- AgGaGeS<sub>3</sub>Se [P1, #1], in the unit cell of NaGaGeSeS<sub>3</sub>: r2SCANh calculated E$_{gap}$ 2.49 eV
- Cs5H3F2 [C2/m], +2.4% biaxial strain in the (001) plane, other dimensions held: DFT (PBEsol) calculated E$_{gap}$ 2.75 eV
- trigonal NaLiZnO$_{2}$ [P3m1]: DFT (PBEsol) calculated E$_{gap}$ 1.63 eV
- trigonal ZnAs$_{2}$ [P$\bar{3}$m1], at the lattice parameters of HgAs$_{2}$: HISS+SOC calculated E$_{gap}$ 0.00 eV; vs measured: unstrained ZnAs2 (monoclinic, P21/c): band gap = 1.05 eV (exciton optical spectroscopy)
- Mo2TiSi3 [Amm2], -0.75% uniaxial strain along [010]: HSE06 hybrid DFT calculated E$_{gap}$ 0.00 eV
- LaW2Ge2C [P4/mmm]: r2SCAN meta-GGA calculated E$_{gap}$ 0.00 eV
- tetragonal TaNi$_{4}$ [I4/m]: HSE06 hybrid DFT calculated E$_{gap}$ 0.00 eV
- CaWO4 [I41/a], at 6 GPa: MS2 calculated E$_{gap}$ 4.47 eV
- cubic Ta$_{2}$TiIr [Fm$\bar{3}$m]: DFT-LDA calculated E$_{gap}$ 0.00 eV
- orthorhombic Ta$_{3}$Sn [Cmcm]: DFT-LDA calculated E$_{gap}$ 0.00 eV; vs measured: Ta3Sn (A15, Pm-3n): band gap = 0 eV (a metal, no gap)
- orthorhombic AlNbO$_{4}$ [Cmmm], +3% uniaxial deformation along [100]: DD-PBE0 calculated E$_{gap}$ 3.16 eV
- hexagonal HfNi$_{6}$Sn [P$\bar{6}$m2]: AM05 calculated E$_{gap}$ 0.00 eV
- cubic Cs$_{2}$LiIrCl$_{6}$ [Fm$\bar{3}$m]: HSE06 hybrid DFT calculated E$_{gap}$ 2.99 eV
- AgAl3As2Te2 [P-4m2], -1.6% biaxial strain in the (100) plane: r2SCAN+D3(BJ) calculated E$_{gap}$ 1.00 eV
- cubic HgNi [Pm$\bar{3}$m], biaxially strained by -2.25% in the (001) plane: HSE06 hybrid DFT calculated E$_{gap}$ 0.00 eV
- ε-In$_{2}$S$_{3}$, biaxially strained by -3% in the (11$\bar{2}$0) plane: r2SCANh calculated E$_{gap}$ 1.80 eV; vs measured: unstrained In2S3 (beta, tetragonal, I41/amd): band gap = 2.0 eV (single crystal, optical absorption)
- trigonal BaMnWO$_{6}$ [P312], -1% uniaxial deformation along [11$\bar{2}$0]: LAK calculated E$_{gap}$ 2.46 eV
- Pt5Sn [P-1]: SCAN+rVV10 calculated E$_{gap}$ 0.00 eV
- InGa2N2As [P3m1], +2.4% biaxial strain in the (10-10) plane: HISS calculated E$_{gap}$ 0.00 eV
- monoclinic In$_{2}$TaNbO$_{8}$ [P2]: rMGGAC (remark: doubtful: the run may have ended in a false, metastable or unconverged electronic or spin state) calculated E$_{gap}$ 4.08 eV
- HfTiV2Ge2 [I4mm]: HSE06 hybrid DFT calculated E$_{gap}$ 0.00 eV
- orthorhombic ordered Sn$_{0.4}$Si$_{0.1}$Ge$_{0.5}$ [Imm2], biaxially strained by -3% in the (010) plane, cell otherwise fixed: DFT (PBEsol) calculated E$_{gap}$ 0.00 eV
- In2Al3N5 [R3m], +2% biaxial strain in the (0001) plane: vdW-DF-cx calculated E$_{gap}$ 1.00 eV
- tetragonal Ta$_{8}$CoSi$_{3}$ [P422]: HSE06 hybrid DFT calculated E$_{gap}$ 0.00 eV
- tetragonal Mg$_{2}$PdSi$_{2}$ [P4/mbm]: r2SCAN+SOC calculated E$_{gap}$ 0.00 eV
- orthorhombic Zr$_{2}$TiC$_{3}$ [Immm]: PBEsol+DMFT calculated E$_{gap}$ 0.00 eV
- triclinic OsSi$_{4}$As$_{4}$ [P1], at the lattice parameters of OsSi$_{4}$P$_{4}$: PBE0+SOC calculated E$_{gap}$ 2.51 eV
- CsRbSn2F6 [Pm], on the lattice of CsRbGe2F6: r2SCAN meta-GGA calculated E$_{gap}$ 2.56 eV
- cubic TiPtZnIn [F$\bar{4}$3m], at the lattice parameters of TiNiZnIn: DFT (PBEsol) calculated E$_{gap}$ 0.00 eV
- orthorhombic In$_{6}$PAs$_{5}$ [C222]: r2SCAN meta-GGA calculated E$_{gap}$ 0.23 eV
- LiInGe2O6 [R3]: HSE06 hybrid DFT calculated E$_{gap}$ 3.73 eV
- trigonal Sn$_{2}$Hg$_{4}$Se$_{5}$Te [P3m1]: HSE06 hybrid DFT calculated E$_{gap}$ 0.00 eV